{"compound": "LiAsSe2(110) surface", "space_group": "C2/m, #12", "system": "thickness t = 21.6 Å", "method": "HSE06@PBE", "remark": "doubtful: the cells may differ in a second way, such as a distortion that only some of them made, so their differences needn't come from the stated change", "calculated minimum direct energy gap [eV]": 0.665, "experiment": "bulk LiAsSe2 (Cc): band gap = 1.11 eV (powder)"}
{"compound": "SrPtGe3(100) surface", "space_group": "I4mm, #107", "system": "thickness t = 9.0 Å", "method": "r2SCAN", "electron work function [eV]": 4.05}
{"compound": "Li4SrN2", "space_group": "I41/amd, #141", "method": "MACE-MPA-0 (machine-learned potential)", "lowest zone-center optical phonon frequency (negative if imaginary) [cm-1]": 61.27}
{"compound": "HfSiS(100) surface", "space_group": "P4/nmm, #129", "system": "thickness t = 5.3 Å", "method": "WC", "remark": "doubtful: it includes the strain energy of another functional's geometry", "surface energy [J/m2]": 2.01}
{"compound": "In5N4As(100) surface", "space_group": "Imm2, #44", "system": "thickness t = 3.7 Å", "method": "PBE", "surface energy [J/m2]": 0.64}
{"compound": "Mg2SiGeN4", "space_group": "Pc, #7", "method": "LDA", "mean atomic volume [Å^3/atom]": 11.0}
{"compound": "CdO", "space_group": "F-43m", "system": "Ag substituting for Cd, 1 in 16", "method": "PBE", "remark": "doubtful", "substitution energy [eV]": 2.83}
{"compound": "rocksalt NaF", "system": "Pb atom occupying a Na lattice site (Pb(Na)), substitution level 1/16", "method": "PBEsol", "substitution energy [eV]": 4.88}